First-principles data

When CdMn₂ZnTe₄ (#160) is calculated with DFT-PBE, the largest spin moment on one atom is 4.296 μB.

When Sr₂TiMnO₆ (#123) is calculated with SCAN (remark: not the ground state), the largest spin moment on one atom is 2.609 μB.

We ran DFT (r2SCAN) on Sr2CoB2O6 (P21/c) and found that its largest spin moment on one atom is 2.650 μB.

We ran DFT-PBEsol on clinopyroxene CaCoSi₂O₆ (uniaxial [010] strain of -2%) and found that its largest spin moment on one atom is 2.601 μB, its energy relative to the unstrained cell is 1.897 meV/atom and its uniaxial stress, positive in tension is -2.514 GPa. When CaCoSi2O6 (C2/c) is measured, the ordered moment is 3.3 μB (for Co, give or take 0.15, by neutron diffraction, on a powder).

We ran SCAN on CrI₂ (#4) (+4.5% (010) biaxial strain) and found that its largest spin moment on one atom is 3.822 μB. In the lab, unstrained CrI2 (Cmc21) shows an ordered moment of 2.95 μB (for Cr, 8 K, time-of-flight neutron powder diffraction).

When YMn3Fe4O12 (Immm) is calculated with DFT (r2SCAN), the largest spin moment on one atom is 4.060 μB.

We ran DFT (r2SCAN) on CuMnO3 (R-3) and found that its largest spin moment on one atom is 3.070 μB.

When Na₃LiV₂O₆ (#15) is calculated with DFT (r2SCAN), the largest spin moment on one atom is 1.050 μB.